{"formula": "AgLiCl2", "sg": "R-3m", "case": "(10-10) surface, 5.4 Å film", "xc": "HSE03", "theoretical minimum vertical band gap [eV]": 3.558}
{"formula": "PbSn4Te5", "sg": "I4/mmm", "case": "(110) surface, 9.7 Å film", "xc": "DFT (PBE)", "theoretical minimum vertical band gap [eV]": 0.395}
{"formula": "aluminum arsenide (AlAs)", "case": "film with its surfaces parallel to the (10-10) planes, ~14 Å thick, outermost As replaced by P", "xc": "PBE+D3(BJ)", "theoretical minimum vertical band gap [eV]": 1.804}
{"formula": "InS", "sg": "P-6m2", "xc": "PBE0@PBE", "theoretical minimum vertical band gap [eV]": 2.173, "experiment": "InS (orthorhombic, Pnnm): smallest direct gap 2.58 eV (single crystal, 10 K, optical absorption)"}
{"formula": "cubic potassium borohydride(001)", "sg": "#216", "case": "slab thickness = 10.0 Å", "xc": "HSE06 hybrid DFT", "theoretical minimum vertical band gap [eV]": 6.887}
{"formula": "Y₂Sc₃N₅(110)", "sg": "#139", "case": "slab thickness = 9.3 Å", "xc": "DFT (PBEsol)", "remark": "doubtful: the gap is so narrow that the bands may be crossed or inverted", "theoretical minimum vertical band gap [eV]": 0.023}
{"formula": "SiGe(0001)", "sg": "#166", "case": "film thickness: 12.8 Å, termination: H", "xc": "HSE06@PBE", "theoretical minimum vertical band gap [eV]": 1.790}
{"formula": "lithium antimonide (Li₃Sb)", "sg": "#225", "case": "(110) facet, slab thickness = 6.9 Å", "xc": "GLLB-SC", "theoretical minimum vertical band gap [eV]": 1.714, "experiment": "Li3Sb (Fm-3m): smallest direct gap 3.1 eV (film, optical)"}
{"formula": "MgZnO₂", "sg": "#65", "xc": "HSE03", "theoretical minimum vertical band gap [eV]": 3.427, "experiment": "MgZnO2 (alloy, P63mc): band gap 4.5 eV (film)"}
{"formula": "lanthanum yttrium oxide (LaYO₃)", "sg": "#156", "case": "(11-20) facet, slab thickness = 7.6 Å", "xc": "HSE06@PBE", "theoretical minimum vertical band gap [eV]": 4.528}
{"formula": "InGaS2", "sg": "R3m", "case": "sheet, 1 layer", "xc": "PBE+D3(BJ)", "theoretical minimum vertical band gap [eV]": 2.013}
{"formula": "orthorhombic calcium titanate(001)", "case": "slab thickness = 5.3 Å", "xc": "HSE06 hybrid DFT", "theoretical minimum vertical band gap [eV]": 4.692, "experiment": "bulk CaTiO3 (orthorhombic perovskite, Pnma): smallest direct gap 3.5 eV (Gamma-Gamma, approximate)"}